Computed values

[HSE] NTe (No. 187): calculated band-gap energy = 0.00 eV
[GGA-PBEsol] Ce3Pt4Ge2Si2 (Immm), at 3 GPa: average volume per atom = 18.6 Å³/atom
[vdW-DF-cx] ScPb (Pnma): electronic density of states near the Fermi level (within about 0.2 eV) = 0.672 states/eV per atom
[EAM (force field)] CoPtAgCu (No. 25): lowest optical phonon frequency at Γ (imaginary shown as negative) = 77.08 cm^-1
[r²SCAN] Ru₅Co₃PtNi (No. 99) (remark: doubtful: it includes the strain energy of another functional's geometry): ΔEf = 0.21 eV/atom
[HSE12s] manganese monogermanide (No. 198), ε = +3% along [001], all other strain components zero: electronic density of states near the Fermi level (within about 0.2 eV) = 0.502 states/eV per atom, spin polarisation near the Fermi level = -40.56 %, max. atomic spin moment ms = 3.694 Bohr magnetons; vs observed: unstrained MnGe (B20, P213): ordered moment 1.81 μB (for Mn, neutron powder diffraction)
[TM] MgCd2HgS4 (P3m1): ΔEf = -0.70 eV/atom
[GLLB-SC] Sr₅Bi₂OTe (No. 123): calculated minimum direct band gap = 2.100 eV
[r²SCAN] Al8SiCN4S2 (Amm2), -4.5% uniaxial strain along [100], other dimensions held (remark: doubtful): strain energy = 22.64 meV/atom
[PET-MAD-S 1.6 (machine-learned potential)] orthorhombic perovskite bismuth indate (No. 33), +2.25% biaxial strain parallel to (100): strain energy = 5.536 meV/atom, mean biaxial stress (tension positive) = 2.683 GPa
[SCAN+rVV10] calcium fluoride hydride (No. 129): calculated band-gap energy = 3.02 eV
[GGA-PBEsol] Cu₂AlGaSSe₃ (No. 1) (remark: doubtful): orientationally averaged electronic relative permittivity εr,∞ = 9.454, zero-frequency electronic refractive index (directional average) = 3.075
[AM05] Ba₂TiSnO₆ (No. 225), -1.5% biaxial strain parallel to (001): calculated minimum direct band gap = 2.859 eV
[v2-sregTM] Fe₄Co₄PtNi (No. 38), at a pressure of 10 GPa: calculated band-gap energy = 0.00 eV
[HSE] Pt5Cu3 (Cmmm): ΔEf = -0.16 eV/atom
[r²SCAN+SOC] AgCu2In5 (Cm) (remark: doubtful: the k-mesh, or the interpolation on it, may be too coarse): electronic density of states near the Fermi level (within about 0.2 eV) = 0.315 states/eV per atom